- cubic ZrO2 (Fm-3m): PBEsol Poisson's ratio (Voigt–Reuss–Hill average) 0.298, speed of sound (longitudinal, polycrystalline) 8.459 km/s, transverse sound velocity vt of the polycrystalline aggregate 4.538 km/s, θD from elastic constants 680.3 K; vs measured: Poisson's ratio = 0.31 (cubic, 298 K); ZrO2 (phase not stated): longitudinal speed of sound = 7020 m/s (ceramic, sample density 5.70 g/cm3), transverse speed of sound = 3660 m/s (ceramic, sample density 5.70 g/cm3)
- SnTiBa2O6 (P4/mmm, No. 123), -1% uniaxial strain along [001]: PBEsol V/N 13 Å³ per atom
- Al2GaB2N5 (Cm, No. 8), +1% uniaxial strain along [001]: PBEsol (remark: doubtful) hole conductivity effective mass (directional harmonic mean) 0.812 m0
- Ca2CuSbO4 (P4/mmm), at 20 GPa: PBE lattice parameter a 4.043 Å, c-axis lattice parameter 5.780 Å, density ρ 5.790 g/cm^3, average distance from each atom to its closest neighbor 2.122 Å, shortest Sb nearest-neighbour distance 2.022 Å, longest Sb–neighbour distance in the first coordination sphere 2.022 Å
- CuAlSn2O6 (R3): MACE-MPA-0 (machine-learned potential) bulk modulus B0 166 GPa
- NiFe5O8 (R-3m, No. 166), +1% biaxial strain in the (0001) plane: PBE (remark: not the ground state) strain perpendicular to the (0001) plane -0.830 %
- Ga3PAs2 (Cm), +2.4% uniaxial strain along [001]: PBE V/N 23 Å³ per atom
- AgScF4 (R-3m, No. 166): LDA calculated direct band gap 2.307 eV
- Sr3RbAsSe2 (P4/mmm, No. 123): r²SCAN+rVV10 (remark: doubtful: it includes the strain energy of another functional's geometry) formation enthalpy -1.5 eV atom⁻¹
- V3GeN (Cmcm, No. 63), at 5 GPa: r²SCAN average DOS within approximately ±0.2 eV of the Fermi level 0.677 states/eV per atom
- rock-salt vanadium mononitride: PBEsol V/N 9 Å³ per atom; vs measured: volume = 8.82 Å³/atom (293 K, diffraction)
- cubic spinel germanium(IV) nitride, -0.75% biaxial strain in the (001) plane: AM05 calculated direct band gap 2.035 eV
- gallium(III) arsenide, +0.75% biaxial strain in the (110) plane: MACE-MPA-0 (machine-learned potential) (remark: without LO-TO splitting) top zone-centre optical mode 245 cm-1; vs measured: unstrained GaAs (F-43m): highest zone-centre phonon = 269 cm⁻¹ (far-infrared ellipsometry)
- germanium(IV) sulfide, 2D sheet, -0.8% biaxial strain in its plane: HSE06 IP 6.4 eV
- NiCoWMn (Fmmm, No. 69), -0.75% biaxial strain in the (001) plane: r²SCAN calculated E_gap 0.0 eV
- aluminum nitride, +1% biaxial strain in the (0001) plane: r²SCAN (remark: without LO-TO splitting) top zone-centre optical mode 732 cm-1; vs measured: AlN (F-43m): highest zone-centre phonon = 646 cm⁻¹ (film, infrared spectroscopic ellipsometry)
- ordered Sb0.5P1.5Al (P3m1, No. 156): PBE average DOS within approximately ±0.2 eV of the Fermi level 0.275 states/eV per atom
- cubic perovskite barium plumbate: PBE density ρ 7.916 g/cm^3, average distance from each atom to its closest neighbor 2.355 Å, lattice parameter a 4.350 Å, avg. NN distance at the Pb site (6 neighbors) 2.175 Å; vs measured: density = 8.3 g/cm³ (perovskite), a = 4.273 Å (cubic perovskite)
- ordered Al0.5Ga0.5As (P3m1, No. 156): PBE V/N 24 Å³ per atom
- BiMgCs (P4/nmm, No. 129): r²SCAN V/N 39 Å³ per atom
- AlGa5N6 (P3m1, No. 156): r²SCAN+rVV10 calculated direct band gap 2.615 eV
- Cd2ZnNa6 (C2/m, No. 12): PET-MAD-S 1.6 (machine-learned potential) frequency of the lowest Γ-point optical mode (negative values denote imaginary frequencies) 36.03 cm-1
- ScLiS2 (R-3m, No. 166): PBEsol density ρ 2.788 g/cm^3, average distance from each atom to its closest neighbor 2.572 Å, lattice parameter a 3.648 Å, c-axis lattice parameter 17.99 Å, avg. NN distance at the Sc site (6 neighbors) 2.558 Å; vs measured: a = 3.687 Å (powder diffraction)
- PbGeCSi (R3m): revPBE bulk modulus B0 74 GPa
- sodium thioarsenate (I-43m, No. 217), on the lattice of Na3PS4: PBEsol bulk modulus B0 30 GPa
- HfSi3O8 (C2/m): HSE06 calculated direct band gap 5.360 eV
- AlSc3O6 (R-3, No. 148): LAK (remark: doubtful: it includes the strain energy of another functional's geometry) formation enthalpy -3.7 eV atom⁻¹
- SnZrMg4O8 (P2/m, No. 10), +4.5% biaxial strain in the (001) plane, other dimensions held: MACE-MPA-0+D3(BJ) (machine-learned potential) strain energy 39.56 meV/atom, mean in-plane normal stress in the tension-positive convention 9.813 GPa
- Ni2Al (P-3m1), +1% biaxial strain in the (11-20) plane: PET-OMAD-S (machine-learned potential) strain energy 2.155 meV/atom, mean in-plane normal stress in the tension-positive convention 3.046 GPa
- HfZr2TiSe8 (P2/m), -0.5% biaxial strain in the (100) plane: r²SCAN+D3(BJ) strain energy 0.633 meV/atom, mean in-plane normal stress in the tension-positive convention -0.731 GPa
- Sr2Hg4CdIn (R-3m): vdW-DF-cx formation enthalpy -0.5 eV atom⁻¹
- ordered Ga0.25Al0.75N (P3m1, No. 156), -0.5% biaxial strain in the (0001) plane: HSE06@PBE calculated E_gap 4.7 eV; vs measured: Ga0.25Al0.75N (alloy, wurtzite, P63mc): band gap = 5.25 eV (film, 300 K, deep-UV photoluminescence)